Calculated properties

Task: estimate the DFT-PBE result for the neutral V_Ge defect (site 2 of 2) in Ge2HfO8Zr (I-4, No. 82) (24-atom host supercell).
Answer: M_tot per cell 3.999 Bohr magnetons and maximum spin magnetic moment on a single atom 0.589 Bohr magnetons

Task: estimate the WC result for the (10-11) surface of lonsdaleite (carbon) (P6_3/mmc, No. 194) (8.7 Å layer with hydrogen surface passivation).
Answer: calculated lowest direct band-gap energy E_dir 2.519 eV
Experiment gives bulk C (diamond, Fd-3m) a smallest direct gap of 7.3 eV (298 K).

Q: What does DFT (LDA) give for an isolated sheet of MoSeTe (P6_3mc, No. 186) (2L) (remark: doubtful)?
A: The VBM depth below vacuum is 4.38 eV.

Q: What does DFT-PBEsol give for the (10-10) surface of wurtzite cadmium sulfide (P6_3mc, No. 186) (10.7 Å thin film)?
A: The VBM depth below vacuum is 5.92 eV.
In the lab, CdS (P63mc) shows an ionisation energy of 7.26 eV (photoemission).

Task: estimate the DFT-PBEsol result for the neutral In_i defect in AlGaInSb3 (Imm2, No. 44) (30-atom supercell, referenced to the pure elements) (remark: doubtful).
Answer: defect formation enthalpy ΔH_f 1.47 eV

Q: What does DFT-r2SCAN give for the Sn_Bi defect (site 1 of 2) in Bi2GeSb2Se7 (P3m1, No. 156) (substituted fraction x = 1/6) (remark: doubtful)?
A: The M_tot per cell is 0.333 Bohr magnetons and the maximum spin magnetic moment on a single atom is 0.052 Bohr magnetons.

Task: estimate the DFT-PBE result for the (110) surface of Ni2PdPt (Pmmm, No. 47) (8.7 Å thin film).
Answer: magnetic moment per atom 0.56 Bohr magnetons per atom

Q: What does DFT-r2SCAN give for C2TaW (P-6, No. 174)?
A: The density of states within about 0.4 eV of the Fermi energy is 0.316 states/eV per atom.

Q: What does DFT-PBE give for CdSe3Zn2 (P3m1, No. 156)?
A: The cell length a is 4.156 Å, the unit-cell parameter c is 10.26 Å, the crystal density is 5.193 g/cm^3, the mean nearest-neighbor separation is 2.512 Å and the mean nearest-neighbour (NN) distance of selenium for a coordination number of 4 is 2.555 Å.

Task: estimate the DFT-PBEsol result for CoHfNiSi2 (P4/nmm, No. 129).
Answer: atomic volume 13.1 Å³ per atom

Task: estimate the DFT-PBE result for MoTa (Cmmm, No. 65).
Answer: density of states within about 0.2 eV of the Fermi energy 0.726 states/eV per atom and avg. Fermi velocity v_F 6.453 10⁵ m/s

Task: estimate the DFT-PBEsol result for the Cd_Fe defect in AlBi2FeO6 (R3, No. 146) (substituted fraction x = 1/4) (remark: not the ground state).
Answer: cell length a 5.515 Å, unit-cell parameter c 13.57 Å, average distance from the dopant site to its 6 nearest neighbors 2.245 Å and volume change per atom 1.631 %

Q: What does PBE+D3(BJ) give for the (11-20) surface of sodium bismuth sulfide (NaBiS2) (R-3m, No. 166) (12.0 Å thin film)?
A: The VBM depth below vacuum is 4.77 eV.

Q: What does HSE06@PBE give for a (110) surface slab of zinc selenide (ZnSe) (thickness ~12 Å, Te replacing the outermost Se atoms)?
A: The calculated lowest direct band-gap energy E_dir is 2.270 eV.

Q: What does DFT (LDA) give for the I_Se defect (site 1 of 3) in a sheet of antimony selenide (Sb2Se3) (x_I = 8.33%)?
A: The out-of-plane distance between the outermost atoms is 5.748 Å, the average distance from the dopant site to its 5 nearest neighbors is 3.261 Å and the per-atom area change ΔA/A_0 is 7.783 %.

Q: What does DFT-PBEsol give for cubic BaSnO3 (Pm-3m)?
A: The Hill shear modulus is 97.00 GPa, the Hill Young's modulus E_H is 239.5 GPa, the C11 is 281.6 GPa, the C12 is 84.85 GPa and the C44 is 96.11 GPa.
In experiments on BaSnO3 (Pm-3m), the shear modulus is 99.9 GPa (cubic, ceramic) and the Young's modulus is 244 GPa (powder, ultrasonic pulse-echo).